Simulation summary

When a (0 1 0) slab of Sc2InN3 [Immm, No. 71] (film 9.2 angstroms in thickness) is calculated with DFT-PBE, the ionization energy is 4.08 eV.

When a (11-20) slab of lanthanum yttriate (LaYO3) [P3m1, No. 156] (film 7.6 angstroms in thickness) is calculated with DFT-PBE, the ionization energy is 4.18 eV.

When a (10-10) slab of wurtzite magnesium telluride (film 16.0 angstroms in thickness) is calculated with HSE06@PBE, the ionization energy is 6.31 eV.

We ran DFT-PBEsol on a (11-20) slab of ordered Mg0.5Cd0.5S [P3m1, No. 156] (film 4.1 angstroms in thickness) and found that its ionization energy is 6.36 eV.

We ran TPSS on the (110) surface of Cd2V2O7 [C2/m] (11.1 Å film) and found that its ionization energy is 7.22 eV.

We ran MS2 on a (0 1 0) slab of Li2MnO2F [Cc, No. 9] (film 4.4 angstroms in thickness) and found that its ionization energy is 3.82 eV.

We ran PBEsol+D3(BJ) on the (0001) surface of corundum-type In2O3 [R-3c] (7.3 Å film) and found that its ionization energy is 6.76 eV. In experiments on In2O3 (Ia-3), the ionisation energy is 8.15 eV.

We ran LDA+SOC on a two-dimensional crystal of platinum disulphide (PtS2) [P-3m1, No. 164] (number of layers: 1) and found that its ionization energy is 6.48 eV.

When a (10-10) slab of WZ aluminium arsenide (film 7.0 angstroms in thickness) is calculated with DFT-PBE, the ionization energy is 5.39 eV. Experiment gives AlAs (F-43m) an ionisation energy of 6 eV.

We ran DFT (LDA) on a two-dimensional crystal of α-germanium(II) selenide (number of layers: 1) and found that its ionization energy is 4.38 eV. When GeSe (orthorhombic (GeS-type, Pnma)) is measured, the ionisation energy is 5.47 eV (photoemission).

When a (001) slab of potassium iodide (KI) (~10 Å thick, outermost K replaced by Cs) is calculated with PBE+D3, the ionization energy is 4.19 eV.

We ran DFT (LDA) on a two-dimensional crystal of diphosphorus triselenide (P2Se3) [P2_1/c, No. 14] (number of layers: 1) and found that its ionization energy is 5.35 eV.